Calculated properties

r2SCAN meta-GGA gives N2ScY (space group P4/mmm) an average volume per atom of 13.1 Å³/atom.

When PtAl2 (Fm-3m) is measured, the volume is 17.20 Å³/atom (diffraction). PET-OMAD-S (machine-learned potential) gives fluorite-type platinum dialuminide an average volume per atom of 17.1 Å³/atom.

r2SCAN meta-GGA predicts that As2Ga5P2Sb (space group Imm2) has an average volume per atom of 22.8 Å³/atom.

PET-OMAD-S+D3(BJ) (machine-learned potential) predicts that AsBiSb6Se12 (space group Pm) (biaxially strained by +1% in the (001) plane) has an average volume per atom of 24.8 Å³/atom.

MACE-MPA-0+D3(BJ) (machine-learned potential) predicts that Al2GaInS6 (space group R3) has an average volume per atom of 18.4 Å³/atom.

PET-OMat-S (machine-learned potential) predicts that Zr3TiGaAl3 (space group Pm) has an average volume per atom of 18.5 Å³/atom.

PBE+D3(BJ) gives NbWS3Se (space group P3m1) (+1% biaxial strain in the (0001) plane) an average volume per atom of 18.9 Å³/atom.

In experiments on Co2In9K (P6/mmm), the volume is 23.63 Å³/atom (293 K, diffraction). DFT-LDA gives Co2In9K (space group P6/mmm) an average volume per atom of 22.2 Å³/atom.

SevenNet-0 (machine-learned potential) gives HfN3Zr2 (space group P2/m) (biaxially strained by +0.75% in the (001) plane) an average volume per atom of 12.2 Å³/atom.

As measured, unstrained CuInSe2 (I-42d) has a volume of 24.29 Å³/atom (diffraction). DFT (PBEsol) gives chalcopyrite copper indium selenide (space group I-42d) (biaxially strained by +1.5% in the (001) plane) an average volume per atom of 24.4 Å³/atom.

PBE+D3(BJ) gives Mo2NbS8Ta (space group Imm2) an average volume per atom of 18.0 Å³/atom.

Measurements on unstrained MoS2 (R3m) find a volume of 17.73 Å³/atom (diffraction). PET-OMAD-S+D3(BJ) (machine-learned potential) gives rhombohedral moly disulfide (+0.8% axial strain in the [11-20] direction) an average volume per atom of 16.2 Å³/atom.